{"formula": "VBC", "sg": "P-6m2, #187", "case": "-1.2% biaxial strain in the (11-20) plane", "xc": "MACE-MPA-0 (machine-learned potential)", "volume [Å³/atom]": 7}
{"formula": "PtNi5 intermetallic", "sg": "C2/m, #12", "xc": "DFT (PBE)", "lattice constant a [Å]": 4.428, "lattice constant b [Å]": 7.676, "lattice constant c [Å]": 4.416, "density [g/cm³]": 11.46, "mean distance to the nearest neighbour [Å]": 2.532, "β of the conventional cell [°]": 109.4}
{"formula": "WReS3Se", "sg": "P3m1", "xc": "optB88-vdW", "remark": "doubtful: it includes the strain energy of another functional's geometry", "formation energy [eV/atom]": -0.6}
{"formula": "antiperovskite Fe3RhN", "case": "+1% biaxial strain in the (001) plane", "xc": "DFT (PBE)", "volume [Å³/atom]": 12}
{"formula": "MoVS3Te", "sg": "P3m1, #156", "xc": "PBE+D3(BJ)", "volume [Å³/atom]": 18}
{"formula": "ZnCdPb2O4", "sg": "I4mm", "xc": "rVV10", "formation energy [eV/atom]": -1.1}
{"formula": "HfTe2I2", "case": "free-standing 2D crystal", "xc": "DFT (PBEsol)", "lowest optical phonon at the zone centre (negative if imaginary) [cm⁻¹]": 44.82}
{"formula": "ScGaAlN3", "sg": "Cmcm", "xc": "DFT (PBE)", "volume [Å³/atom]": 10}
{"formula": "tantalum niobium molybdenum carbide TaNbMo2C2", "sg": "P3m1, #156", "case": "P3m1 order with 30% unlike pairs", "xc": "AM05", "remark": "doubtful: it includes the strain energy of another functional's geometry", "formation energy [eV/atom]": -0.4}
{"formula": "L11 NiCu", "sg": "R-3m, #166", "xc": "DFT (PBEsol)", "mean Fermi velocity [10⁵ m/s]": 3.541, "Drude plasma energy (mean over directions) [eV]": 5.435, "Drude plasma energy (in the basal plane) [eV]": 5.799, "Drude plasma energy (along c) [eV]": 4.623, "resistivity times mean free path, ρλ (along c) [10⁻¹⁶ Ω m²]": 11.06}
{"formula": "zirconium sulfide ZrS2", "case": "free-standing 2D crystal, -0.75% biaxial strain in its plane", "xc": "HSEsol", "electron affinity [eV]": 5.1}
{"formula": "AgAsO2", "sg": "C2, #5", "case": "+1.5% uniaxial strain along [001]", "xc": "DFT (PBEsol)", "energy relative to the unstrained cell [meV/atom]": 0.456, "uniaxial stress, positive in tension [GPa]": 0.734}
{"formula": "ordered Sn0.25Si0.25Ge0.5", "sg": "Pmm2, #25", "case": "-3% biaxial strain in the (010) plane", "xc": "DFT (r2SCAN)", "longest distance from Sn to its first shell of neighbours [Å]": 2.566, "strain normal to the (010) plane [%]": 1.847}
{"formula": "titanium platinum nickel silicide Ti4Pt3NiSi8", "sg": "Pm, #6", "xc": "PET-OMat-S (machine-learned potential)", "volume [Å³/atom]": 15}
{"formula": "AlB2N3", "sg": "Cm", "case": "at 12 GPa", "xc": "rev-vdW-DF2", "lattice constant a [Å]": 4.607, "lattice constant b [Å]": 7.884, "lattice constant c [Å]": 3.059, "density [g/cm³]": 2.997, "mean distance to the nearest neighbour [Å]": 1.506, "shortest distance from Al to its first shell of neighbours [Å]": 1.811}
{"formula": "MgCdSSe", "sg": "P3m1, #156", "case": "+2.4% biaxial strain in the (10-10) plane", "xc": "HSE06@PBE", "calculated smallest direct gap [eV]": 1.939}
{"formula": "gadolinium rhodium boride GdRhB2", "sg": "Pnma, #62", "xc": "PBE+U", "largest spin moment on one atom [μB]": 6.890}
{"formula": "MnCo intermetallic", "sg": "P-6m2, #187", "case": "-1.5% uniaxial strain along [0001]", "xc": "MEAM (force field)", "volume [Å³/atom]": 11}
{"formula": "titanium vanadium oxide TiVO4", "sg": "P2_1/m, #11", "case": "-3% biaxial strain in the (100) plane", "xc": "PBE+U", "net magnetic moment [μB/atom]": 0.2}
{"formula": "titanium tantalum molybdenum selenide Ti2TaMoSe8", "sg": "Pmm2, #25", "xc": "r2SCAN+rVV10", "density of states within about 0.4 eV of the Fermi level [states/eV per atom]": 0.450}
{"formula": "indium phosphide InP", "xc": "RPBE", "mean electron effective mass [m_e]": 0.05, "lab value": "electron mass = 0.08 m_e (300 K)"}
{"formula": "ordered Hf0.5Ti0.5S3", "case": "free-standing 2D crystal, +1% biaxial strain in its plane", "xc": "DFT (r2SCAN)", "remark": "doubtful", "electron affinity [eV]": 5.2}
{"formula": "BiSbTe3", "sg": "P3m1, #156", "case": "+3% uniaxial strain along [11-20]", "xc": "r2SCAN+D3(BJ)", "volume [Å³/atom]": 34}
{"formula": "lanthanum ruthenium silicide LaRu3Si2", "sg": "P6/mmm, #191", "xc": "PET-MAD-S 1.6 (machine-learned potential)", "volume [Å³/atom]": 17, "lab value": "LaRu3Si2 (P63/m): volume = 16.55 Å³/atom (diffraction)"}
{"formula": "SnPtS4", "sg": "P2/m", "case": "+0.5% biaxial strain in the (100) plane", "xc": "PET-OMat-S+D3(BJ) (machine-learned potential)", "lowest optical phonon at the zone centre (negative if imaginary) [cm⁻¹]": 103.5}
{"formula": "gallium telluride GaTe", "case": "free-standing 2D crystal, on the lattice of GaSe", "xc": "DFT (r2SCAN)", "hole mass (harmonic mean over directions) [m_e]": 0.180}
{"formula": "sodium lithium tantalum sulfide NaLiTa2S6", "sg": "R32, #155", "case": "at 10 GPa", "xc": "DFT (PBEsol)", "change in volume [%]": -9.838}
{"formula": "W3Re", "sg": "Immm", "case": "-1.6% uniaxial strain along [010]", "xc": "DFT (r2SCAN)", "volume [Å³/atom]": 16}
{"formula": "magnesium nickel oxide Mg3NiO4", "sg": "Pm-3m, #221", "xc": "DFT (PBEsol)", "remark": "not the ground state", "density of states within about 0.2 eV of the Fermi level [states/eV per atom]": 0.194, "spin polarisation near the Fermi level [%]": -4.08, "shear modulus (Hill average) [GPa]": 116.1, "Young's modulus (Hill average) [GPa]": 286.2, "elastic constant C11 [GPa]": 323.1, "elastic constant C12 [GPa]": 105.8}
{"formula": "Pd5CuSn6 intermetallic", "sg": "P-3m1, #164", "case": "on the lattice of Au5CuSn6", "xc": "DFT (r2SCAN)", "density of states within about 0.4 eV of the Fermi level [states/eV per atom]": 0.478}
{"formula": "magnesium tin oxide Mg3Sn5O8", "sg": "P4mm, #99", "xc": "PBE+D3(BJ)", "formation energy [eV/atom]": -1.7}
{"formula": "iridium platinum germanide IrPt3Ge4", "sg": "Pm, #6", "xc": "PET-OMat-S (machine-learned potential)", "formation energy [eV/atom]": -0.4}